Calculated properties

(100) monoclinic Ge2HfSi2Ti surface (C2, no. 5), film thickness 4.4 Å / DFT (PBE) / density of states within about 0.2 eV of the Fermi level: 0.700 states/eV per atom
monoclinic MoS6Se2W3 (Cm, no. 8) / PBE+D3(BJ) / energy of formation: -0.87 eV/atom
HfNiSi2 (Pmn21), Pd substituting for Ni, 12.5% Pd / DFT (PBEsol) / lattice constant a: 3.862 Å / lattice constant b: 5.637 Å / lattice constant c: 5.133 Å / mean distance from the doped site to its 7 nearest neighbours: 2.513 Å / change in volume per atom: 1.294 %
Ta2NbC3 (I4/mmm) / PET-OMAD-S (machine-learned potential) (remark: without LO-TO splitting) / top optical phonon: 636 cm-1
(110) tetragonal GeO4Si surface (I41md, no. 109), film thickness 4.3 Å / DFT (PBEsol) / theoretical smallest direct gap: 3.226 eV
Fe3Pt, (111)-oriented film, thickness ≈ 9 Å, Mn substituted for the outermost Fe / DFT (PBE) / mean distance to the nearest neighbour: 2.626 Å / height between the outermost atoms: 6.695 Å / distance from a replaced site to the nearest atom of the rest of the film: 2.644 Å
rhombohedral NaO6SbSr3 (R-3c, no. 167) / B3LYP / theoretical band gap: 4.88 eV
monoclinic Au2Cu5 (C2/m, no. 12) / DFT (PBEsol) / density of states within about 0.2 eV of the Fermi level: 0.288 states/eV per atom
BN (boron nitride), neutral N vacancy in a sheet, calculated in a cell of 32 atoms / DFT (PBE) / electron affinity: 2.70 eV
β-FeB (Pnma), (001) surface, 4.0 Å film / DFT (LDA) / net moment: 1.01 μB/atom
Zr2TiN3 (P-3m1), Hf substituting for Zr, 25% Hf / DFT (PBEsol) (remark: doubtful) / mean distance from the doped site to its 6 nearest neighbours: 2.217 Å / change in volume per atom: -0.644 %
cubic BrNaO3 (P213, no. 198) / HSE06@PBE / theoretical band gap: 6.30 eV; vs expt.: optical gap 4.85 eV (single crystal, fundamental absorption, indirect transitions, optical absorption)
trigonal Al5GaP6 (P3m1, no. 156), neutral Al vacancy (site 3 of 5), calculated in a cell of 36 atoms / HSE03 (remark: doubtful: the moment doesn't fit the electron count, so bands are partly filled on this k-mesh) / theoretical widest gap near the Fermi level: 1.361 eV / theoretical gap between filled and empty levels: 0.000 eV / net spin moment of the cell: 2 μB / largest spin moment on one atom: 0.291 μB
orthorhombic MoS8VW2 (Pmm2, no. 25) / DFT (r2SCAN) / density of states within about 0.4 eV of the Fermi level: 0.217 states/eV per atom
AlBNP (Cm), (010) surface, 6.1 Å film / PBE+D3(BJ) (remark: doubtful: it includes the strain energy of another functional's geometry) / surface energy: 1.02 J/m2
AgCuAu2Sn2 (Immm) / DFT (PBE) / volume: 19.9 Å³/atom
(111) diamond cubic silicon surface, H-terminated 15.7 Å slab / HSE06@PBE / theoretical smallest direct gap: 2.349 eV; vs expt.: bulk Si (crystalline silicon, Fd-3m): smallest direct gap 3.35 eV (E0' transition)
trigonal CGeSiSn (P3m1, no. 156), Sb at the Sn position, 1 out of 9 / PBE+D3 (remark: doubtful: it includes the strain energy of another functional's geometry) / substitution energy: 1.26 eV
GaAl4P3Sb2 (R3m), (11-20) surface, 6.1 Å film / DFT (PBEsol) / surface energy: 0.71 J/m2
orthorhombic Li2S (lithium sulphide) (Immm, no. 71), P at the S position, +3.6% (110) epitaxial strain, dopant fraction 1/8 / DFT (PBE) / theoretical widest gap near the Fermi level: 2.191 eV / theoretical gap between filled and empty levels: 0.000 eV
triclinic GeMgN4SiSn (P1, no. 1) / SevenNet-0 (machine-learned potential) / shear modulus (Hill average): 49.87 GPa / Young's modulus (Hill average): 129.5 GPa / highest zone-centre vibration of the computed cell: 800.0 cm⁻¹ / Poisson's ratio (Hill average): 0.298 / longitudinal speed of sound in a polycrystal: 6.011 km/s / transverse speed of sound in a polycrystal: 3.224 km/s
orthorhombic HfZrO4 (HZO) (Pmmn, no. 59) / PBE0@PBE / theoretical band gap: 6.95 eV
rhombohedral SiC (silicon carbide) (R-3m, no. 166) / PET-OMAD-S (machine-learned potential) / volume: 10.9 Å³/atom; vs expt.: SiC (R3m): volume 10.33 Å³/atom (diffraction)
InGaAs2 (P3m1), neutral As vacancy (next to 4 In), 32-atom cell / DFT (PBE) / mean outward shift of the defect site's first shell of neighbours: -0.060 Å / largest shift of a host atom: 0.623 Å
rhombohedral SSeZn2 (R3m, no. 160), In at the Zn position (next to 3 S and 1 Se), 1 out of 14 / DFT (PBEsol) / lattice constant a: 3.939 Å / lattice constant c: 19.12 Å / mean distance from the doped site to its 4 nearest neighbours: 2.658 Å / change in volume per atom: 3.081 %
FeNiB2 (Pmn21), (100) surface, 6.1 Å film / MACE-MPA-0 (machine-learned potential) / surface energy: 2.47 J/m2
ZrTe2 (P-3m1) / LDA (VWN) / density of states within about 0.2 eV of the Fermi level: 0.343 states/eV per atom / mean Fermi velocity: 5.347 10⁵ m/s
(111) cubic Ag3V surface (Pm-3m, no. 221), film thickness 4.8 Å / MACE-MPA-0 (machine-learned potential) / surface energy: 0.76 J/m2
Li2NbBiO6 (R-3), (11-20) surface, 10.4 Å film / BLYP / ionization energy: 6.92 eV
monoclinic Br3ClTi (C2, no. 5) / PBE+D3(BJ) / volume: 28.1 Å³/atom
AlInN2 (P4/mmm) / revTPSS / theoretical smallest direct gap: 2.420 eV; vs expt.: Al0.5In0.5N (alloy, wurtzite, P63mc): optical gap 2.56 eV (film, sputtered on sapphire, degenerate n-type 10^20-10^21 cm-3, Burstein-Moss shifted)
(110) cubic AgMg surface (Pm-3m, no. 221), film thickness 11.4 Å / EAM (force field) / surface energy: 0.63 J/m2